Computed values

spinel Zr$_{3}$N$_{4}$ / DFT (PBEsol) / crystallographic density D$_{x}$: 5.836 g/cm^3 / average nearest-neighbor distance: 2.124 Å / unit-cell parameter a: 9.088 Å / first-shell ⟨d⟩ at the Zr site: 2.175 Å [expt.: Zr3N4 (phase not stated): density = 5.9 g/cm³]
Li6O2ClBr (P4/mmm), +2% biaxial strain in the (001) plane, other dimensions held / r2SCAN meta-GGA (remark: doubtful) / electron effective mass: 0.45 m_0
ordered Si$_{0.5}$Ge$_{2.5}$N$_{4}$ (R$\bar{3}$m, #166), +6.75% [11$\bar{2}$0]/[1$\bar{1}$00] shear strain / HSE06@PBE / calculated minimum vertical band gap: 2.755 eV
SiPb (I$\bar{4}$m2, #119) / DFT (PBEsol) / DOS near E$_{F}$ (about ±0.2 eV): 0.464 states/eV per atom / average Fermi velocity: 12.18 10⁵ m/s
Sn$_{2}$Ni$_{2}$CuAg$_{3}$ (Pm, #6), (001) biaxial strain, ε = +1% / DFT (PBEsol) / distance from nickel to the furthest atom in its first coordination sphere: 3.068 Å / strain along the (001) plane normal: -1.327 %
AlMo (Cmmm, #65) / PET-OMAD-S (machine-learned potential) / average volume per atom: 14.9 A^3/atom
InPt$_{2}$YP (P4/nmm, #129) / r2SCAN meta-GGA / average volume per atom: 19.5 A^3/atom
ordered Mo$_{0.25}$W$_{0.75}$S$_{1.5}$Se$_{0.5}$ (Cm, #8), uniaxial [001] strain of +1.6%, laterally clamped / r2SCAN meta-GGA / calculated minimum vertical band gap: 1.542 eV
GeSi3 (Pmm2), at 2 GPa / DFT (PBEsol) / distance from silicon to the furthest atom in its first coordination sphere: 2.382 Å / volumetric change: -2.144 %
β-TaNO (P2$_{1}$/c, #14) / GLLB-SC / calculated energy band gap: 3.57 eV [expt.: band gap = 2.4 eV (powder, diffuse reflectance)]
CaFCl (P6$_{3}$/mmc, #194) / HSE06@PBE / calculated energy band gap: 7.17 eV
InPS$_{3}$ (Immm, #71) / rev-vdW-DF2 / hole conductivity effective mass (directional harmonic mean): 0.944 m_0
L10 FePd (P4/mmm) / MACE-MPA-0 (machine-learned potential) / isotropic shear modulus μ (Hill approximation): 73.50 GPa / E$_{VRH}$: 192.4 GPa / elastic stiffness constant C$_{11}$: 292.5 GPa / elastic stiffness constant C$_{12}$: 74.08 GPa / elastic stiffness constant C$_{13}$: 135.3 GPa / elastic stiffness constant C$_{33}$: 236.3 GPa
Ba$_{2}$Na$_{2}$H$_{3}$F$_{3}$ (P$\bar{4}$m2, #115), under 3 GPa pressure / PBEsol+D3(BJ) / average volume per atom: 13.6 A^3/atom
MoW$_{2}$N$_{3}$ (P$\bar{6}$m2, #187) / r2SCAN meta-GGA / average volume per atom: 10.2 A^3/atom
Mn$_{3}$Cd$_{2}$O$_{5}$ (I4/mmm, #139) / DFT (PBEsol) / DOS near E$_{F}$ (about ±0.2 eV): 0.194 states/eV per atom / spin polarisation near the Fermi level: 64.91 % / largest local magnetic moment (spin contribution): 4.476 μ_B
VWSe$_{3}$Te (P3m1, #156) / rev-vdW-DF2 / average volume per atom: 21.5 A^3/atom
PbSrAsBr (Pmm2, #25) / GLLB-SC / hole conductivity effective mass (directional harmonic mean): 0.953 m_0
SrEu3Ge6Si2 (C2) / PBE+U / E$_{form}$: -0.42 eV/atom
ZnPdPtCo (Pmm2, #25), (100) biaxial strain, ε = +1% / DFT (PBE) / unit-cell parameter a: 2.765 Å / unit-cell parameter b: 3.654 Å / unit-cell parameter c: 5.628 Å / crystallographic density D$_{x}$: 12.43 g/cm^3 / average nearest-neighbor distance: 2.660 Å / smallest first-neighbour distance of palladium: 2.685 Å
HfPbO$_{3}$ (I4/m, #87), (001) biaxial strain, ε = +3% / MACE-MPA-0 (machine-learned potential) / average volume per atom: 18.5 A^3/atom [expt.: unstrained HfPbO3 (Pbam): volume = 13.97 Å³/atom (diffraction)]
antifluorite Li$_{2}$Te / RPBE+D3 / lowest Γ-point phonon frequency excluding acoustic modes (imaginary reported as negative): 254.4 1/cm / average electronic part of the relative permittivity: 4.969 / static refractive index n(0) averaged over directions: 2.229 / optical birefringence (extraordinary minus ordinary): 0.000
ordered Ge$_{0.5}$Si$_{0.5}$O$_{2}$ (Cmmm, #65), (001) biaxial strain, ε = +1% / DFT (PBEsol) / static dielectric constant κ: 13.0
Ge$_{2}$CO$_{6}$ (C222, #21) / DFT (PBEsol) (remark: doubtful) / hole conductivity effective mass (directional harmonic mean): 3.362 m_0